monoclinic WTi$_3$Si$_2$Ta$_2$ [Pm, monoclinic] by MACE-MPA-0 (machine-learned potential) (remark: without LO-TO splitting) => highest phonon wavenumber at q = 0 (without LO–TO splitting) 326 cm^-1
Tl3SbS3 [R3m], +2.25% uniaxial strain along [11-20], other dimensions held by PBEsol (remark: without LO-TO splitting) => highest phonon wavenumber at q = 0 (without LO–TO splitting) 304 cm^-1; vs measured: unstrained Tl3SbS3 (R3m): highest zone-centre phonon 326 cm⁻¹ (powder, 77 K, infrared absorption)
Li6CoMnN4 [I222] by WC (remark: doubtful; without LO-TO splitting) => highest phonon wavenumber at q = 0 (without LO–TO splitting) 714 cm^-1
orthorhombic Ba$_3$Al$_2$Pb$_2$ [Immm, orthorhombic] by PET-MAD-S 1.6 (machine-learned potential) (remark: without LO-TO splitting) => highest phonon wavenumber at q = 0 (without LO–TO splitting) 353 cm^-1
rhombohedral Ti$_2$O$_3$ [R$\bar{3}$c, rhombohedral] by LDA (remark: without LO-TO splitting) => highest phonon wavenumber at q = 0 (without LO–TO splitting) 564 cm^-1; vs measured: highest zone-centre phonon 564 cm⁻¹ (298 K, Eg mode, Raman)
monoclinic RuCoNi$_2$Si$_8$ [P2/m, monoclinic] by PET-OMat-S (machine-learned potential) (remark: without LO-TO splitting) => highest phonon wavenumber at q = 0 (without LO–TO splitting) 383 cm^-1
orthorhombic AgCuS [Cmcm, orthorhombic], +3% (001) biaxial strain by PBE (remark: without LO-TO splitting) => highest phonon wavenumber at q = 0 (without LO–TO splitting) 309 cm^-1
CuPt-ordered InGaSb$_2$, -1% (0001) biaxial strain by LDA (remark: without LO-TO splitting) => highest phonon wavenumber at q = 0 (without LO–TO splitting) 215 cm^-1